According to GGA-PBEsol, a (010)-oriented surface of TiNbSi2 (Cmmm) (4.5 Å thick film) has an electronic DOS in a window of about ±0.2 eV centered on the Fermi energy of 0.633 states/eV per atom.
At the GGA-PBEsol level, a (100)-oriented surface of byströmite (MgSb2O6) (9.4 Å thick film) shows a theoretical E_gap of 1.8 eV. Experimentally, bulk MgSb2O6 (P42/mnm) has an optical gap of 4.05 eV (the middle of three measurements from 3.86 to 4.3 eV, at an unstated temperature).
At the optB88-vdW level, a (110)-oriented surface of rocksalt AlAs (Fm-3m) (13.0 Å thick film) shows a work function φ of 4.7 eV.
According to MS2, KNaNiF6 (F-43m) (remark: doubtful: the cell and its end members may not have kept one structure) has an excess enthalpy over a mechanical mixture of Fm-3m K2NiF6 and Fm-3m Na2NiF6 of 12.56 meV per atom.
According to DFT-LDA, N replacing O (7-fold site) in Cs2RbTaO8 (I-42m) (1/16 substitution) has a unit-cell edge length a of 7.219 Å, a unit cell dimension c of 7.734 Å, an average distance from the dopant site to its nearest neighbor of 1.355 Å and a ΔV/V (per-atom volumes) of 0.803 %.
According to PET-OMat-S (machine-learned potential), BaMn2P2 (I4/mmm) has a mean atomic volume of 19 Å^3/atom.
According to HSE06@PBE, an isolated sheet of HfZr2S6 (C2/m) (thickness 1 layer) has an ionisation energy of 6.9 eV.
At the r²SCAN level, ZnCl2 (Pna2_1) shows a mean atomic volume of 25 Å^3/atom. Measurements on ZnCl2 (P21/c) find a volume of 25.33 Å³/atom (diffraction).
At the GGA-PBEsol level, Y3BiO4S2 (Amm2) shows a largest normal-mode wavenumber at the simulation cell's Brillouin-zone center of 607.9 cm⁻¹.
According to GGA-PBE, TaPbS2 (P6_3/mmc) (remark: doubtful: it includes the strain energy of another functional's geometry) has a ΔEf of -0.9 eV atom⁻¹.
At the GGA-PBEsol level, N substituting for S (next to 1 Hf and 2 Sn) in HfTiSn2S8 (C2/m) (6.25% N) shows a theoretical maximum bandgap in the neighbourhood of the Fermi energy of 0.291 eV and a theoretical energy gap between occupied and unoccupied states of 0.000 eV.
At the GGA-PBEsol level, a neutral Si monovacancy in Si2CO6 (C2) (36-atom supercell) shows a total spin magnetic moment of the cell of 4 μ_B and a highest spin moment of any atom of 0.573 μ_B.
At the PET-OMAD-S+D3(BJ) (machine-learned potential) level, BiSbSe2Te (R3m) (remark: without LO-TO splitting) shows a highest optical phonon frequency at Γ of 183 cm⁻¹. In experiments on it, the highest zone-centre phonon is 186.6 cm⁻¹ (5 K, polarised Raman scattering).
At the GGA-PBEsol level, a (11-20)-oriented surface of TiIn (P-6m2) (7.7 Å thick film) shows a net magnetization of 0.2 Bohr magnetons per atom.
According to GGA-PBEsol, a (010)-oriented surface of SnSi2CGe2 (Imm2) (5.8 Å thick film) has a mean nearest-neighbor separation of 2.234 Å, a vertical distance between the film's topmost and bottommost nuclei of 4.809 Å and a minimum nearest-neighbour distance of 1.910 Å.
At the GGA-PBE level, a sheet of Mo4TeSeS6 shows a mean nearest-neighbor separation of 2.448 Å, a thickness excluding van der Waals radii of 3.678 Å, a unit-cell edge length a of 6.467 Å, a lattice parameter b of 11.21 Å, an average distance between Se and its 3 nearest neighbours of 2.546 Å and an average distance between Te and its 3 nearest neighbours of 2.718 Å.
According to DFT-LDA, Pb substituting for Bi in BiSbSTe2 (R3m) (25% Pb) has a theoretical maximum bandgap in the neighbourhood of the Fermi energy of 0.428 eV and a theoretical energy gap between occupied and unoccupied states of 0.000 eV.
At the SCAN level, Zn substituting for In in CuPt-ordered InGaP2 (R3m) (1 in 7) shows a theoretical maximum bandgap in the neighbourhood of the Fermi energy of 1.189 eV and a theoretical energy gap between occupied and unoccupied states of 0.000 eV. In the lab, undoped Ga0.5In0.5P (CuPt-ordered, R3m) shows a band gap of 1.85 eV (298 K, ordered alloy, smallest gap observed).
According to r²SCAN, F replacing O (next to 1 Hf and 1 Zr) in HfZr3O8 (I-42m) (1/16 substitution) (remark: doubtful: the moment doesn't fit the electron count, so bands are partly filled on this k-mesh) has a total spin magnetic moment of the cell of 0.556 μ_B and a highest spin moment of any atom of 0.094 μ_B.
According to revPBE, Li4MnVCo2P4 (I-42m) (remark: doubtful: it includes the strain energy of another functional's geometry) has a ΔEf of -0.6 eV atom⁻¹.
According to PBE+D3, a (110)-oriented surface of beta-brass (CuZn) (12.3 Å thick film) (remark: doubtful: it includes the strain energy of another functional's geometry) has an E_surf of 1.8 J m⁻².
At the SevenNet-0 (machine-learned potential) level, Rh3Co4Ru5 (C2) shows a mean atomic volume of 13 Å^3/atom.
At the DFT-LDA level, a (010)-oriented surface of ZrGa2-type TiAl2 (6.0 Å thick film) (remark: doubtful: it includes the strain energy of another functional's geometry) shows an E_surf of 1.9 J m⁻².
According to GGA-PBE, a neutral Si monovacancy (site 2 of 4) in CoNi3Si8 (C2/m) (36-atom supercell) has an average outward displacement of the defect's nearest neighbors of 0.051 Å and a largest displacement of a host atom of 0.082 Å.